DFT results

reaction IrCl3* + H* → IrCl2* + HCl* on Si-terminated IrSi(011) (axes b < a < c) precovered with 12.7 H per nm², 1.57 nm² cell by harmonic transition-state theory on RPBE//rev-vdW-DF2 (remark: it may split as it lands; the layer rearranges into a higher form than its reference, and a lower one may exist; a lower path may have been missed; may be too fast, as any rise to the separated fragments isn't counted) → base-10 logarithm of the per-site forward rate constant in s⁻¹ at 200 °C and unit coverages 5.2, base-10 logarithm of the per-site forward rate constant in s⁻¹ at 300 °C and unit coverages 6.7, base-10 logarithm of the per-site forward rate constant in s⁻¹ at 400 °C and unit coverages 7.8
adsorbed Cl atom on the Si-terminated NiSi2(111) surface precovered with 5.2 CH2CHCH2/nm², 1.15 nm² cell by rev-vdW-DF2 (remark: the surface itself rearranges; the layer has a lower arrangement that the search missed; the search may have missed a lower arrangement of the layer) → net QTAIM charge on the adsorbate -0.74 e, ΔWF on adsorption 0.15 eV, largest harmonic frequency of the adsorbed species 275 cm^-1
amorphous indium zinc oxide with an atomic In:Zn ratio of 1:2, O atom (of a hydroxyl; neighbours Zn at 1.89 Å (which has 4 O), Zn at 1.94 Å (4 O), Zn at 2.05 Å (4 O); H at 1.060 Å; 1.06 Å from the defect) at interstitial H (charge +1; as a hydroxyl; nearest metals Zn at 2.4 Å, Zn at 2.4 Å, Zn at 2.5 Å, Zn at 2.6 Å and In at 2.6 Å), 1 eV broadening, energy scale calibrated to ZnO's measured peak by r²SCAN with half a core hole (remark: not checked against measurements; a learned potential made the glass) → σ_peak (O K-edge absorption, 1st of 3 peaks) 1.20 Mb, σ_peak (O K-edge, 2nd of 3 peaks) 1.26 Mb, maximum cross-section of the 3rd of 3 peaks in the O K-edge absorption spectrum 0.64 Mb
SnAg3 [#59], D0a structure, axes b < c < a by RPBE → lattice parameter a 6.180 Å, b-axis length 4.938 Å, unit-cell parameter c 5.313 Å; vs experimental value: a = 4.78, b = 5.968, c = 5.184 Å (diffraction, on the paper's own axes)
quartz (silica) [#154], substitutional P impurity at the Si site complexed with a substitutional Ga impurity at the Si site, charge +1, spin 1/2, about C1 symmetry, nucleus: Ga with 4 O at 1.75 to 1.92 Å, part of the defect, 1.92 Å from the atom with the most spin by hybrid DFT (HSE06) (remark: HSE06, which gave the structure, may spread the hole too far) → integrated spin magnetization in the atom's Voronoi volume -0.008 electrons, net s-electron spin within the atom's projector augmented-wave sphere -0.005 electrons, p-projected spin magnetization within the atom's PAW sphere -0.010 electrons, d-orbital spin population in the atom's PAW sphere 0.003 electrons
reaction Al(C2H5)2(Cp)* → Al(C2H5)2* + (Cp)* on Al-terminated NiAl(100) by RPBE//rev-vdW-DF2 (remark: this method puts whole depositions too far uphill; an adsorbate's ring lies on the surface, and has nearly left its metal) → reaction energy at infinite separation of the adsorbed species -0.84 eV
amorphous indium gallium oxide with an atomic In:Ga ratio of 2:1, O atom (bonded to 4 In; 3.80 Å from the defect) at an O vacancy (charge 0; the missing O was bonded to 2 In and 1 Ga; nearest metals Ga at 1.6 Å, In at 1.9 Å, In at 2.6 Å, Ga at 3.1 Å and In at 3.6 Å) by DFT (r2SCAN) (remark: such values missed their lab check; a learned potential made the glass) → ¹⁷O quadrupole coupling constant (C_Q) 3.89 MHz, electric-field-gradient (EFG) asymmetry η 0.33
bixbyite indium oxide [#206], substitutional Ag impurity at the In site, on the In site with 6 O neighbours at a mean 2.18 Å, net spin 1 μB at charge +1 and 0 μB at charge 0, in a metastable form at charge 0 by HISS + one-dimensional multiphonon theory with HSE06 coupling (remark: other routes probably dominate; such values missed their lab check badly, and real capture can be far faster) → direct NMP electron capture cross section, 300 K, charge state +1 6.3e-19 cm²
Cl substituting for Si at the coincidence interface of Pnma NiSi(010) with Ta-terminated WC-type TaN(0001), one solute atom per 1.42 nm², matched at 5:19 surface cells, rotated by 7.4°, TaN strained by 3.5% and -3% by DFT (r2SCAN) (remark: this method missed its lab check; an idealized interface, with no sites tried inside the TaN; the host has moments that may be an artifact; the conductor would break within itself first) → Rice-Wang embrittlement energy per solute atom, signed negative for embrittlers and positive for cohesion enhancers, solute ending up on the NiSi fracture surface -2.96 eV, shift in the work of separation per unit interface area due to segregation, for cleavage leaving the solute on NiSi -0.33 J/m²
hexagonal La2O3 [P-3m1], vacancy of O next to interstitial H, charge -3, spin 1, on the O site with 4 La at a mean 2.39 Å, about C3v symmetry, nucleus: La with 7 O at 2.36 to 2.87 Å and 1 H at 2.38 Å, 3.76 Å from the atom with the most spin by PBEsol on HSE06 geometries (remark: not fully relaxed) → integrated spin magnetization in the atom's Voronoi volume 0.003 electrons
excess chlorine atom in a-Ta4N5, in one cell, at the most stable site, with nearby atoms Ta 2.48, Ta 2.54, Ta 2.59, Ta 2.64, Ta 2.67, N 2.76, N 2.81 Å away by DFT (r2SCAN) (remark: a most stable site has a host atom moved to another place, and a lower one may have been missed; a learned potential made the glass) → ω_min of the three Cl vibrational modes in the frozen-host approximation 242 cm^-1, vibrational wavenumber of Cl in the frozen host (intermediate of three modes) 269 cm^-1, frequency of the highest of three localized Cl vibrations with the host held fixed 336 cm^-1
Ir(cyclo[CCHCHCHCH])(C2H4)2 adsorbed on Ir(100) by rev-vdW-DF2 (remark: an adsorbate's ring lies on the surface, and has nearly left its metal) → net QTAIM charge on the adsorbate -0.16 e, work function change upon adsorption at one adsorbate per 1.86 nm² -0.97 eV, largest harmonic frequency of the adsorbed species 3112 cm^-1
periclase (magnesium oxide), substitutional Zr impurity at the Mg site, charge +1, 1 unpaired electron, no free-carrier scattering, 1e20 defects/cm³ by HSE06 (partly with r²SCAN force constants) + T-matrix and Boltzmann transport (remark: the same calculation in r2SCAN missed its lab check on dopants that give free carriers; the defect's scattering is probably a little low; leaves out scattering by the defect's spin or reorientation) → lattice thermal conductivity at 300 K with defect scattering from force-constant changes only 45.8 W m-1 K-1
the reaction Al(N(CH3)2)2(EtCp)* → Al(N(CH3)2)2* + (EtCp)* on Al-terminated Ni2Al3(10-11) by RPBE//rev-vdW-DF2 → transition-state energy referenced to the vapor-phase reactant -0.68 eV
Si dangling bond with one back bond each to Ge, O and Si near the SiO2/Si0.5Ge0.5(001) interface (Si0.5Ge0.5 strained to Si), 0.7 Å into the Si0.5Ge0.5 from interface 2, total charge -1, reaction: Si-H + H in a bond of the channel → bare Si + H2 by hybrid DFT (HSE06) (remark: one path at one site in one model; the bonds that change differ from those named; the products have a lower arrangement; this method missed its lab check) → reverse activation energy 0.19 eV, reaction energy 1.03 eV
amorphous Si3N4 with 4.3 NH2 and 4.3 NH per nm², etch step (*N)3Si(NH2) + HF(g) + HF(g) → (*N)2SiF(NH2) + *NH + HF(g) (HF breaking the Si-N back bond, with a second HF as the proton's relay), at a site where one Si atom starts bonded to N at 1.73, N at 1.73, N at 1.79, N at 1.79 Å, 1.16 nm² cell by transition-state theory on r²SCAN+rVV10 (remark: this method missed its lab check on barriers; a higher saddle may lie on the way; its edge-sharing tetrahedra may be unusually reactive; one patch of a glass that a learned potential made; one site of one small amorphous model; the saddle may be that of another motion; the surface is metastable, as it has a lower form) → log10 k_ads→TS (s⁻¹) at 25 °C, adsorbed state as reactant -1.7, log10 k_ads→TS (s⁻¹) at 250 °C, adsorbed state as reactant 4.4, log10 k_ads→TS (s⁻¹) at 600 °C, adsorbed state as reactant 7.7